Zr3O (R-3c): theory against experiment

Lattice constant a
- calculated, r²SCAN: 5.657 Å
- calculated, GGA-PBEsol: 5.592 Å
- calculated, GGA-PBE: 5.659 Å
- experiment: 5.63 Å (diffraction)

Volume
- calculated, SevenNet-l3i5 (machine-learned potential): 18.2 Å³/atom
- calculated, SG4: 17.49 Å³/atom
- calculated, PET-MAD-S 1.6 (machine-learned potential): 18.01 Å³/atom
- calculated, LDA: 17.07 Å³/atom
- calculated, SevenNet-0 (machine-learned potential): 18.3 Å³/atom
- calculated, r2SCAN+D3(BJ)-ATM: 17.82 Å³/atom
- calculated, GGA-PBEsol: 17.43 Å³/atom
- calculated, HISS: 17.84 Å³/atom
- calculated, MS0: 17.95 Å³/atom
- calculated, HSE: 17.83 Å³/atom
- calculated, r2SCAN+rVV10: 17.84 Å³/atom
- calculated, GGA-PBE: 18.06 Å³/atom
- calculated, r2SCAN+SOC: 17.99 Å³/atom
- calculated, r²SCAN: 17.99 Å³/atom
- experiment: 17.83 Å³/atom (diffraction)

Lattice constant c
- calculated, GGA-PBEsol: 15.45 Å
- calculated, r²SCAN: 15.58 Å
- calculated, GGA-PBE: 15.63 Å
- experiment: 15.592 Å (diffraction)